{"formula": "BN", "sg": "F-43m", "case": "-4.5% biaxial strain in the (001) plane", "xc": "SevenNet-0+D3(BJ) (machine-learned potential)", "remark": "without LO-TO splitting", "maximum zone-center phonon frequency (no LO-TO splitting) [1/cm]": 862, "lab value": "unstrained BN (zinc blende, F-43m): highest zone-centre phonon = 1055 cm⁻¹ (UV Raman)"}
{"formula": "AlB2-type ZrB2", "sg": "P6/mmm", "case": "-0.8% biaxial strain in the (11-20) plane", "xc": "PBE", "remark": "without LO-TO splitting", "maximum zone-center phonon frequency (no LO-TO splitting) [1/cm]": 783}
{"formula": "zinc-blende BeSe", "sg": "F-43m", "case": "at 20 GPa", "xc": "PBEsol", "remark": "without LO-TO splitting", "maximum zone-center phonon frequency (no LO-TO splitting) [1/cm]": 645, "lab value": "BeSe (F-43m): highest zone-centre phonon = 501 cm⁻¹ (film, Raman scattering)"}
{"formula": "HfZr2N3", "sg": "P-3m1", "xc": "PBEsol", "remark": "without LO-TO splitting", "maximum zone-center phonon frequency (no LO-TO splitting) [1/cm]": 528}